Calculated properties

When Li2AuCuTe2 [P-6m2] is calculated with HSE06, the computed electronic band gap is 0.00 eV. We ran HSE06 on MgS [R3m] and found that its computed electronic band gap is 4.54 eV. We ran HSE06 on Ti4InSnC2 [P-6m2] and found that its computed electronic band gap is 0.00 eV. When TiOs2Pb [Fm-3m] is calculated with PBEsol, the computed electronic band gap is 0.00 eV. We ran r²SCAN on H6NaRuY [#216] and found that its computed electronic band gap is 2.93 eV. We ran HSE06 on HgCdSSe [P63mc] and found that its computed electronic band gap is 0.74 eV. We ran r²SCAN on Ba3O9SrTa2 [#164] and found that its computed electronic band gap is 3.99 eV. We ran vdW-DF2 on Sc3GaAl2N6 [P-3m1] and found that its computed electronic band gap is 1.21 eV. When Ta2AuAl [P4/mmm] is calculated with HSEsol, the computed electronic band gap is 0.00 eV. We ran HSE06 on BaPt4Cd [F-43m] (+2% biaxial strain in the (001) plane) and found that its computed electronic band gap is 0.00 eV. When Hf3O2S2Sc [#156] is calculated with r2SCAN+SOC, the computed electronic band gap is 0.00 eV. We ran MVS on AsLi2S4Tl [#121] and found that its computed electronic band gap is 1.54 eV. We ran HSE06 on Cd4SSe2Te [#160] and found that its computed electronic band gap is 0.00 eV. When WMoVCrC2 [P4mm] (on the lattice of NbMoVCrC2) is calculated with HSE06, the computed electronic band gap is 0.00 eV. We ran LDA+SOC on IrTi2 [#139] and found that its computed electronic band gap is 0.00 eV. When BaGa3Sn [#107] is calculated with HISS, the computed electronic band gap is 0.00 eV. We ran mBEEF on Hg2Mg3S4Se [#160] and found that its computed electronic band gap is 0.65 eV. We ran HSE06 on CuNi2Ru [#187] (+0.5% biaxial strain in the (11-20) plane) and found that its computed electronic band gap is 0.00 eV. When PtSe8SnZr2 [#156] (+2% biaxial strain in the (0001) plane) is calculated with r2SCAN+SOC, the computed electronic band gap is 0.21 eV. When Al5As2P3 [#160] (+0.75% biaxial strain in the (0001) plane) is calculated with r²SCAN, the computed electronic band gap is 1.69 eV. When Sc2GaAlN4 [P4/mmm] (at 2.5 GPa) is calculated with WC, the computed electronic band gap is 0.41 eV. We ran LDA on scandium(III) sulfide [#148] and found that its computed electronic band gap is 1.29 eV. Experiment gives Sc2S3 (Fddd) an optical gap of 2.53 eV (at an unstated temperature, by diffuse reflectance, on a powder). When Nb3NiMo4 [P4/mmm] is calculated with HSE06, the computed electronic band gap is 0.00 eV. When CaSr3S4 [P4/mmm] is calculated with DD-r2SCANH, the computed electronic band gap is 4.28 eV.